## wurtzite AlAs (space group P63mc)
PBE0@PBE results
calculated lowest direct bandgap: 3.139 eV
measured: AlAs (F-43m): smallest direct gap = 3.01 eV (300 K)

## monoclinic HfO2 (space group P21/c), -1.2% biaxial strain in the (001) plane
GGA-PBE results
calculated lowest direct bandgap: 4.292 eV
measured: unstrained HfO2 (monoclinic, P21/c): smallest direct gap = 5.61 eV (powder, 300 K, diffuse reflectance)

## InSe (space group Pnnm)
HSE06@PBE results
calculated lowest direct bandgap: 1.798 eV
measured: InSe (hexagonal layered): smallest direct gap = 1.4 eV

## In5AlN6 (space group R3), -3.6% biaxial strain in the (0001) plane
GGA-PBE results
remark: doubtful: the gap is so narrow that the bands may be crossed or inverted
calculated lowest direct bandgap: 0.131 eV

## Ti2Au2Rb2PN3 (space group Fmm2)
HSE06 hybrid DFT results
calculated lowest direct bandgap: 1.278 eV

## Al4TeSeS2 (space group P3m1)
HSE06@PBE results
calculated lowest direct bandgap: 1.848 eV

## TaAlSr2O6 (space group P4/mmm), cell parameters taken from Ba2AlTaO6
GGA-PBE results
calculated lowest direct bandgap: 1.878 eV

## Li2S (space group Fm-3m), cell parameters taken from Li2Se
GW (G0W0 from PBE) results
calculated lowest direct bandgap: 5.370 eV

## K3Cl2Br (space group P-6m2), on the lattice of Rb3Cl2Br
r2SCAN meta-GGA results
calculated lowest direct bandgap: 4.503 eV

## beta-Mg2P2O7 (space group C2/m)
HSE06@PBE results
calculated lowest direct bandgap: 7.656 eV

## CdZnS2 (space group P3m1)
HSE06@PBE results
calculated lowest direct bandgap: 2.282 eV

## Ge2Bi2Te5 (space group R3m), under biaxial strain of +2% in the (0001) plane, other dimensions fixed
rev-vdW-DF2 results
calculated lowest direct bandgap: 0.303 eV

## AlGaAsP (space group Pmm2), +1.2% biaxial strain in the (010) plane
HSE06@PBE results
calculated lowest direct bandgap: 2.075 eV

## GaAl3Sb4 (space group P-43m), +2% biaxial strain parallel to (001)
GW (G0W0 from PBE) results
calculated lowest direct bandgap: 1.079 eV

## GaAl3O6 (space group R3)
PW91 results
calculated lowest direct bandgap: 4.945 eV
measured: GaAl3O6 (alloy, R-3c): band gap = 7.88 eV (film, XPS energy-loss onset)

## AlScYN3 (space group Cm)
GGA-PBE results
calculated lowest direct bandgap: 0.685 eV

## α-Li2O, under biaxial strain of +3.6% in the (001) plane, other dimensions fixed
GW (G0W0 from PBE) results
calculated lowest direct bandgap: 6.959 eV

## Ti2SrBaO6 (space group P4mm)
WC results
calculated lowest direct bandgap: 2.187 eV
measured: Ti2SrBaO6 (alloy, Pm-3m): smallest direct gap = 3.96 eV (film, optical transmittance)

## Ga6TeS2Se3 (space group P321)
r2SCAN meta-GGA results
calculated lowest direct bandgap: 1.492 eV

## ScCu2InO4 (space group C2/m)
SCAN results
calculated lowest direct bandgap: 1.566 eV

## CaLiN (space group Pnma), +2% biaxial strain parallel to (001)
HSE06@PBE results
calculated lowest direct bandgap: 2.487 eV

## orthorhombic Ba2SiO4 (space group Pnma)
HSE06@PBE results
calculated lowest direct bandgap: 6.654 eV

## Ga3As3H2, freestanding sheet
HSE06@PBE results
calculated lowest direct bandgap: 1.524 eV

## ZnSn2GeO4 (space group Cm), at 8 GPa
GW (G0W0 from PBEsol) results
calculated lowest direct bandgap: 1.845 eV